At the WC level, Mn$_{2}$NiCuSb$_{2}$ [R3m] shows a magnetic moment per atom of 1.42 Bohr magnetons per atom. At the DFT-PBE level, ZrSi$_{5}$C$_{3}$Ge$_{3}$ [P3m1] shows a heat of formation of 0.24 eV per atom. According to DFT-PBE, wurtzite zinc telluride [P6$_{3}$mc] (ε$_{biax}$ = -0.5% in the (0001) plane) has a calculated direct gap E$_{g}$,dir of 1.109 eV. In experiments on ZnTe (P63mc), the band gap is 2.3 eV (nanostructure, micro-photoluminescence of single nanowires at room temperature). According to DFT-PBE, ordered Si$_{0.625}$Ge$_{0.375}$ [P$\bar{4}$3m] (under biaxial strain of +2.4% in the (111) plane, other dimensions fixed) has a hole conductivity effective mass (directional harmonic mean) of 0.145 m_e, a strain energy per atom of 14.78 meV atom⁻¹ and an average in-plane stress (σ$_{xx}$ + σ$_{yy}$)/2 (tensile > 0) of 4.316 GPa. According to DFT (LDA), ordered Cd$_{0.4}$Hg$_{0.4}$Zn$_{0.2}$Te [R3m] has a heat of formation of -0.28 eV per atom. At the DFT (LDA) level, AlBN$_{2}$ [R3m] (uniaxial strain ε = +1% along [0001]) shows an effective mass of electrons of 0.42 m_e. At the DFT-PBE level, ordered Cd$_{0.5}$Mg$_{0.5}$S$_{0.5}$Te$_{0.5}$ [R3m] (remark: doubtful) shows a mean clamped-ion dielectric constant of 6.313 and a mean long-wavelength refractive index of 2.513. According to DFT-r2SCAN, GaAl$_{2}$ [P$\bar{3}$m1] (ε$_{biax}$ = -2.4% in the (0001) plane) (remark: doubtful: the k-mesh, or the interpolation on it, may be too coarse) has an average in-plane stress (σ$_{xx}$ + σ$_{yy}$)/2 (tensile > 0) of -4.557 GPa. At the PBE0 level, GaAlAsBi [I2$_{1}$2$_{1}$2$_{1}$] (ε$_{biax}$ = -1% in the (001) plane) shows a calculated direct gap E$_{g}$,dir of 1.296 eV. According to DFT-PBEsol, Zn3InAlO6 [R3m] (+1% uniaxial strain along [0001]) has a strain energy per atom of 0.710 meV atom⁻¹ and a uniaxial stress (tension positive) of 2.007 GPa. At the rev-vdW-DF2 level, HfPtS$_{4}$ [P3m1] shows an effective mass of electrons of 0.56 m_e. According to DFT-PBEsol, Ga$_{3}$NPAs [P3m1] (ε$_{biax}$ = +3.6% in the (11$\bar{2}$0) plane) has an average DOS within approximately ±0.2 eV of the Fermi level of 0.091 states/eV per atom, a strain energy per atom of 22.38 meV atom⁻¹ and an average in-plane stress (σ$_{xx}$ + σ$_{yy}$)/2 (tensile > 0) of 5.044 GPa. At the LDA+U level, TeSnO$_{4}$ [Cmmm] shows a hole conductivity effective mass (directional harmonic mean) of 0.612 m_e. According to DFT-PBE, SrPbZr$_{2}$O$_{6}$ [Pmm2] (under biaxial strain of +1.6% in the (010) plane, other dimensions fixed) has a calculated direct gap E$_{g}$,dir of 3.379 eV. At the DFT-PBEsol level, RbCuTiN2 [P-4m2] (-1.5% uniaxial strain along [100]) shows a cell volume per atom of 16.3 Å^3/atom. According to RPBE, Sr$_{2}$SnPbO$_{6}$ [Fm$\bar{3}$m] (remark: doubtful: the gap is so narrow that the bands may be crossed or inverted) has a calculated electronic band gap of 0.03 eV. At the DFT-PBEsol level, Li6In5Al [P3m1] shows a calculated electronic band gap of 0.00 eV. According to DFT-r2SCAN, RbAgI$_{2}$ [P$\bar{3}$m1] (with the lattice vectors of RbAgBr$_{2}$) has a hole conductivity effective mass (directional harmonic mean) of 0.666 m_e. At the DFT-r2SCAN level, cristobalite-type germanium(IV) oxide [P4$_{1}$2$_{1}$2] (remark: doubtful: it includes the strain energy of another functional's geometry) shows a heat of formation of -1.71 eV per atom. Experiment gives GeO2 (amorphous) a formation enthalpy of -128.3 kcal/mol (298 K, glass). According to PET-OMAD-S (machine-learned potential), InGaPAs [P3m1] (at 3 GPa) has a cell volume per atom of 23.0 Å^3/atom. According to DFT-PBE, BiAlO$_{3}$ [I4/mcm] has a heat of formation of -2.01 eV per atom. At the DFT-PBEsol level, CaMnBi2 [P4/nmm] (remark: not the ground state) shows a heat of formation of -0.22 eV per atom. According to MACE-MPA-0 (machine-learned potential), LaPd$_{2}$Al$_{3}$ [P6/mmm] has a cell volume per atom of 19.0 Å^3/atom. Experimentally, it has a volume of 18.51 Å³/atom (diffraction). According to PET-OMat-S (machine-learned potential), Si$_{2}$CGe [I$\bar{4}$2d] (ε$_{biax}$ = +1.5% in the (100) plane) has a lowest optical phonon frequency at Γ (imaginary shown as negative) of 148.8 1/cm. According to DFT-PBE, Nb8V2Ge7 [P-31m] has a magnetic moment per atom of 0.00 Bohr magnetons per atom. According to DFT-r2SCAN, barium metatitanate [I4/m] (ε$_{biax}$ = +2% in the (001) plane) has a lattice strain perpendicular to the (001) planes of -1.410 %. According to DFT (LDA), copper aluminum dioxide [P4mm] (remark: without LO-TO splitting) has a highest-frequency Γ mode without LO–TO splitting of 845 1/cm. Measurements on CuAlO2 (delafossite 3R, R-3m) find a highest zone-centre phonon of 773 cm⁻¹ (powder, 300 K, Raman spectroscopy). According to MEAM (force field), Fe3Co3Ni4 [P4mm] (-2% uniaxial strain along [001]) has a cell volume per atom of 11.2 Å^3/atom. At the DFT-r2SCAN level, Mn$_{2}$AgF$_{6}$ [P321] shows a maximum site-projected spin moment of 4.480 Bohr magnetons. According to PET-MAD-S 1.6 (machine-learned potential), vacancy-ordered double perovskite cesium chlorostannate (ε$_{biax}$ = -0.75% in the (001) plane) has a strain energy per atom of 0.281 meV atom⁻¹ and an average in-plane stress (σ$_{xx}$ + σ$_{yy}$)/2 (tensile > 0) of -0.160 GPa. According to PET-OMAD-S (machine-learned potential), BaHfInGe$_{2}$ [Cmmm] has a bulk modulus K of 57 GPa. According to PET-OMat-S (machine-learned potential), MoRu$_{2}$IrO$_{8}$ [Cmm2] has a bulk modulus K of 233 GPa.